Computed values

Calculations on ordered Sn0.2Si0.3Ge0.5 (space group Cm, no. 8) with HSE06 yield a computed largest energy gap near the Fermi level of 0.830 eV and a computed energy gap between occupied and unoccupied states of 0.830 eV.
Calculations on gallium on the zinc site (next to 4 S) in ZnCdSSe (space group R3m, no. 160) (substituted fraction x = 1/8) with r²SCAN yield a computed largest energy gap near the Fermi level of 0.678 eV and a computed energy gap between occupied and unoccupied states of 0.000 eV. Experimentally, Cd0.5Zn0.5S0.5Se0.5 (wurtzite, P63mc) has a band gap of 2.45 eV (film, 300 K, optical transmission).
With HSE03, we obtain for a neutral aluminum monovacancy in magnesium gallium aluminum oxide Mg2GaAl3O8 (space group R-3m, no. 166) (28-atom supercell) a computed largest energy gap near the Fermi level of 3.750 eV, a computed energy gap between occupied and unoccupied states of 0.000 eV, a net spin magnetic moment per cell of 3 μ_B and a highest spin moment of any atom of 0.469 μ_B.
With HSE06, we obtain for zinc-blende AlAs (space group F-43m) a computed largest energy gap near the Fermi level of 2.167 eV and a computed energy gap between occupied and unoccupied states of 2.167 eV. Measurements on AlAs (F-43m) find a band gap of 2.16 eV (approximate).
With PBEsol, we obtain for a neutral oxygen monovacancy (next to 2 Cu) in sodium copper oxide Na3Cu5O4 (space group Cm, no. 8) (24-atom supercell) a computed largest energy gap near the Fermi level of 0.780 eV and a computed energy gap between occupied and unoccupied states of 0.780 eV.
Calculations on ruthenium on the niobium site in potassium tantalum niobium oxide K2TaNbO6 (space group P4/mmm, no. 123) (substituted fraction x = 1/4) with HSE06@PBE (remark: doubtful) yield a computed largest energy gap near the Fermi level of 1.967 eV. Experiment gives undoped KTa0.5Nb0.5O3 (alloy) a band gap of 3.6 eV.
With r²SCAN+rVV10, we obtain for a neutral cadmium monovacancy in CdCaSi2O6 (space group C2/c, no. 15) (40-atom supercell) a computed largest energy gap near the Fermi level of 4.326 eV and a computed energy gap between occupied and unoccupied states of 0.000 eV.
With PBE+D4, we obtain for magnesium on the antimony site in antimony selenoiodide (space group Pnma, no. 62) (with 12.5% magnesium) (remark: doubtful: the cell isn't fully relaxed) a computed largest energy gap near the Fermi level of 1.422 eV and a computed energy gap between occupied and unoccupied states of 0.000 eV. Experiment gives undoped SbSeI (Pnma) an optical gap of 1.63 eV (optical absorption).
With LDA, we obtain for phosphorus on the oxygen site (site 2 of 2) in TiHfSi2O8 (space group I-4m2, no. 119) (substituted fraction x = 1/24) a computed largest energy gap near the Fermi level of 0.938 eV and a computed energy gap between occupied and unoccupied states of 0.128 eV.
With HSE06, we obtain for a neutral gallium monovacancy in copper indium gallium oxide Cu2InGaO4 (space group P-3m1, no. 164) (32-atom supercell) (remark: doubtful) a computed largest energy gap near the Fermi level of 0.450 eV.
Calculations on arsenic on the sulfur site (site 7 of 7) in ordered WS1.75Se0.25 (space group P3m1, no. 156) (substituted fraction x = 1/21) with r²SCAN+D3(BJ) yield a computed largest energy gap near the Fermi level of 0.609 eV and a computed energy gap between occupied and unoccupied states of 0.000 eV.
Calculations on niobium on the hafnium site in m-hafnia (with 25% niobium) with HSE06@PBE yield a computed largest energy gap near the Fermi level of 3.609 eV, a computed energy gap between occupied and unoccupied states of 1.250 eV, a net spin magnetic moment per cell of 1 μ_B and a highest spin moment of any atom of 0.677 μ_B. In the lab, undoped HfO2 (P21/c) shows a band gap of 5.9 eV.
Calculations on a neutral sulfur monovacancy (next to 2 Pt and 1 Sn) in tin platinum sulfide SnPtS4 (space group P2/m, no. 10) (biaxial ε∥ = -2.25% in (001) ∥ {10-10}_hex of the parent lattice, cell size 24 atoms) with HSE06@PBE yield a computed largest energy gap near the Fermi level of 0.540 eV and a computed energy gap between occupied and unoccupied states of 0.540 eV.
With PBE, we obtain for ordered PbS0.5Se0.5 (space group R-3m, no. 166) a computed largest energy gap near the Fermi level of 0.453 eV and a computed energy gap between occupied and unoccupied states of 0.453 eV. In the lab, PbS0.5Se0.5 (alloy, Fm-3m) shows a band gap of 0.33 eV (300 K).
Calculations on ordered Ge0.5Si0.5S2 (space group I-4, no. 82) with HSE06@PBE yield a computed largest energy gap near the Fermi level of 3.347 eV and a computed energy gap between occupied and unoccupied states of 3.347 eV.
With revPBE+D3(BJ), we obtain for cadmium on the indium site in Ga3InSe3S (space group P3m1, no. 156) (at a (0001) biaxial strain of +2% (ordered structure's axes), site fraction 1/4) a computed largest energy gap near the Fermi level of 0.226 eV and a computed energy gap between occupied and unoccupied states of 0.000 eV.